Simulation summary

Cd₃PBrI₂ (Pm), uniaxial [010] strain of -0.75% | DSH | calculated direct band gap: 2.816 eV
Al₅P₂As₂Sb (Imm2) | M06-2X | calculated direct band gap: 3.780 eV
Ag₂CdSiS₃Te (Cm) | M06 | calculated direct band gap: 2.216 eV
Na5CuSb2 (R-3m) | r2SCAN meta-GGA | calculated direct band gap: 1.320 eV
MgHgSn₂P₄ (I4̄), uniaxial [001] strain of +1.6% | r2SCAN meta-GGA | calculated direct band gap: 0.911 eV
B₂PAs (Pmc2₁), +2.4% equibiaxial strain in (001) | MN12-SX | calculated direct band gap: 1.580 eV
MgWO4 (P21/c) | HSE06 hybrid DFT | calculated direct band gap: 6.675 eV; vs experimental value: MgWO4 (wolframite, monoclinic, P2/c): band gap 4.06 eV
Sr₂AuAs (Fm3̄m), constrained to the Ca₂AuAs lattice | M06 | calculated direct band gap: 1.702 eV
Sb₂Se₂Te (R3̄m) | HSE03 | calculated direct band gap: 0.648 eV
Na2Al2P2S (C2/m) | GGA-PBEsol | calculated direct band gap: 2.148 eV
Cs₂TeCl₂Br₄ (I4/mmm), constrained to the Rb₂TeCl₂Br₄ lattice | HSE06 hybrid DFT | calculated direct band gap: 3.107 eV
Rb3Tl2InO6 (C2/m), on the lattice of Cs3Tl2InO6 | HSE06 hybrid DFT | calculated direct band gap: 2.095 eV
Ag₂SnPbBr₆ (Cm), -1% equibiaxial strain in (001) | B1WC | calculated direct band gap: 3.612 eV
In₅NP₃As (Imm2), uniaxial [100] strain of -2% | r2SCAN meta-GGA (remark: doubtful: the gap is so narrow that the bands may be crossed or inverted) | calculated direct band gap: 0.054 eV
CaIn2Se4 (Fd-3m) | HSE06 hybrid DFT | calculated direct band gap: 1.799 eV | mh* (harmonic average over directions): 0.784 mₑ
CuGaSe₂ (P4̄m2) | r2SCAN+D3(BJ) | calculated direct band gap: 0.208 eV; vs experimental value: CuGaSe2 (I-42d): band gap 1.68 eV (bulk)
KAg₂SbSe₄ (I4̄2m), -1% equibiaxial strain in (100) | r2SCAN-L | calculated direct band gap: 0.334 eV
wurtzite InN, under +3% shear between [11̄00] and [0001] | HSE12s | calculated direct band gap: 0.764 eV; vs experimental value: unstrained InN (wurtzite, P63mc): band gap 0.7 eV (298 K, approximate)
ZnN₆ (C2), uniaxial [100] strain of +3% | DD-RSH-CAM | calculated direct band gap: 6.943 eV
InGaZnO₄ (R3m), uniaxial [11̄00] strain of +0.75% | DD-r2SCANH+SOC | calculated direct band gap: 3.987 eV; vs experimental value: unstrained InGaZnO4 (R-3m): band gap 3.27 eV (powder, optical gap)
SrMg2N2 (P-3m1), +0.75% uniaxial strain along [1-100] | GLLB-SC | calculated direct band gap: 3.863 eV
Ba3Bi4O9 (R32) | GW (G0W0 from r2SCAN) | calculated direct band gap: 2.495 eV
TiSi₂C₃ (P6₃mc), uniaxial [0001] strain of +1% | ωB97X | calculated direct band gap: 6.790 eV
Mg₂CdSe₂Te (Cmc2₁), uniaxial [100] strain of -1% | HSE06 hybrid DFT | calculated direct band gap: 2.750 eV
wurtzite BP, uniaxial [112̄0] strain of +2% | evGW@r2SCAN | calculated direct band gap: 3.620 eV; vs experimental value: BP (F-43m): smallest direct gap 4.25 eV (film, photo- and electroreflectance)
ordered AlAs₀.₂Sb₀.₈ (I4̄m2) | HSE06 hybrid DFT | calculated direct band gap: 1.576 eV
CsCuS (Cmcm), uniaxial [010] strain of +1.2% | LDA+SOC | calculated direct band gap: 1.536 eV
AgBiO₂ (C2/m) | revPBE0 | calculated direct band gap: 4.118 eV
MgAl₂O₄ (Imma) | SCAN | calculated direct band gap: 5.606 eV
PbCd5Te6 (R3) | HSE06 hybrid DFT | calculated direct band gap: 1.761 eV
Ge6S2SeTe3 (C2/m) | HISS+SOC | calculated direct band gap: 0.569 eV
VRuRhZn (F4̄3m) | HSE06 hybrid DFT (remark: doubtful) | calculated direct band gap: 0.338 eV